r2SCAN meta-GGA run on Ba2BiNaSe (space group P63/mmc, #194) finished: mass per unit volume = 5.31 g/cm³, energy relative to competing phases = 77 meV atom⁻¹, E_coh per atom = 3.45 eV/atom
r2SCAN meta-GGA run on Cs2CuMnS2Se2 (space group Fdd2, #43) finished: shear modulus = 8 GPa, modulus of elasticity in tension = 20 GPa
r²SCAN+U run on MgO6V2 (space group Pbcn, #60) finished: net magnetization = 0.00 μB per atom
r2SCAN meta-GGA run on Nb5C4H (space group I4/m, #87), (130) surface finished: specific surface energy = 1.81 J/m^2
r2SCAN meta-GGA run on MgPt2 (space group Fd-3m, #227), neutral Mg vacancy (V_Mg) finished: total magnetic moment change ΔM upon vacancy formation = 0.00 μ_B
the study of adsorption in HSE06 (starting from r²SCAN's structures) run on Fe2Mo3O12 (space group R-3), (01-12) surface, slab: large finished: energy of adsorption of OH from the Heyd–Scuseria–Ernzerhof (HSE06) functional = 2.49 eV
r²SCAN+rVV10 run on BiF13O3Zn7 (space group P21, #4) finished: shear modulus = 38 GPa, modulus of elasticity in tension = 102 GPa
r2SCAN meta-GGA run on N8NaTi6Zr (space group Fm-3m, #225) finished: formation energy per atom = -1.67 eV/atom
r2SCAN meta-GGA run on O9V4 (space group C2/m, #12), (001) surface finished: specific surface energy = 0.27 J/m^2
PET-MAD, by classical dynamics run on Ag2Ca3Ga9 (space group Immm, #71), temperature: 1200 finished: mean linear thermal expansion coefficient from 300 to 1200 K by molecular dynamics with a universal interatomic potential = 33.1 10⁻⁶/K
r²SCAN, at 300 K with vibrations run on Mg8O32S7W (space group Cmm2, #35) finished: vibrationally corrected r²SCAN volume at room temperature = 11.55 Å³ per atom
r2SCAN meta-GGA run on Ca2HfO6Zr (space group P21/c, #14) finished: static dielectric constant κ = 32.7
r2SCAN meta-GGA run on HfLu2N3 (space group P-3m1, #164) finished: net magnetization = 0.00 μB per atom
r²SCAN+U+rVV10 run on Co5Na2O10 (space group P-1, #2), (01-1) surface (remark: may be polar) finished: specific surface energy = 1.05 J/m^2
r2SCAN meta-GGA run on TiAl12 (space group I4/m) finished: mass per unit volume = 2.99 g/cm³, energy relative to competing phases = 26 meV atom⁻¹, E_coh per atom = 3.79 eV/atom, electronic density of states at the Fermi level N(E_F) = 0.41 per eV per atom
r²SCAN+rVV10 run on SY (space group P4mm, #99) finished: net magnetization = 0.00 μB per atom
r2SCAN meta-GGA run on Ga8Pd3Sm3 (space group Immm, #71), (123) surface (remark: on (123), nearest to Ga) finished: activation barrier E_a for dissociative adsorption of H2(g) calculated with the r2SCAN functional = 0.13 eV, dissociation barrier of adsorbed H2 (r2SCAN) = 0.33 eV, r2SCAN saddle-point energy for H2 dissociation = 0.13 eV, adsorption energy ΔE_ads of H2 dissociated into neighboring fragments, calculated with r2SCAN = -0.85 eV
HSE06 hybrid DFT run on Ca7Cu8LiO16 (space group Cm, #8) finished: calculated energy band gap = 0.34 eV
r2SCAN meta-GGA run on Zr3TiWMnGe3 (space group Immm), (001) surface finished: WF = 3.23 eV
HSE06 hybrid DFT run on CaAg2MgF6 (space group P21/c) finished: calculated direct band gap = 4.41 eV
r2SCAN meta-GGA run on S3SnTl4 (space group P4/ncc, #130) finished: formation energy per atom = -0.42 eV/atom
the study of doping limits (r²SCAN+rVV10, against HSE06's band edges) run on Bi4STe5 (space group Cm, #8) finished: n-type doping limit below the conduction band minimum = 0.04 eV, p-type pinning energy relative to the VBM = -0.06 eV
r²SCAN+rVV10, against HSE06's band edges run on Al5Ga3Sb8 (space group P-4, #81), H interstitial (H_i) finished: donor level below the CBM = 0.98 eV, acceptor level above the VBM = 0.45 eV, depth of the defect's deepest level from the nearer band edge = 0.45 eV, formation energy of H_i⁺ at the VBM = 1.44 eV
HSE06 hybrid DFT run on AgBaCaIO6 (space group Cm, #8) finished: calculated energy band gap = 3.72 eV
r²SCAN+rVV10 run on SrBi (space group P-62m), no spin finished: mean atomic volume = 39.2 Å³ per atom
r2SCAN meta-GGA run on O3Sb2 (space group Pnma, #62) finished: mean atomic volume = 18.5 Å³ per atom; vs expt.: O3Sb2 (Fd-3m): volume 17.10 Å³/atom (diffraction)
r²SCAN+U run on NiGe(OH)6 (space group R-3) finished: mean atomic volume = 7.4 Å³ per atom
r2SCAN meta-GGA run on HHf2Te (space group P4/nmm, #129) finished: net magnetization = 0.00 μB per atom
r2SCAN meta-GGA run on C21Sc17Ta4Ti4 (space group P-1, #2) finished: mass per unit volume = 5.27 g/cm³, energy relative to competing phases = 20 meV atom⁻¹, E_coh per atom = 6.80 eV/atom, electronic density of states at the Fermi level N(E_F) = 0.24 per eV per atom
r²SCAN+rVV10 run on O8PtSn3 (space group Pmn21, #31) finished: mass per unit volume = 8.07 g/cm³, energy relative to competing phases = 9 meV atom⁻¹, E_coh per atom = 4.90 eV/atom
r2SCAN meta-GGA run on Al3Mo8N16 (space group R-3m, #166) finished: bulk modulus B = 307 GPa
HSE06 hybrid DFT run on LaP2O2N3 (space group P21/c) finished: calculated direct band gap = 5.31 eV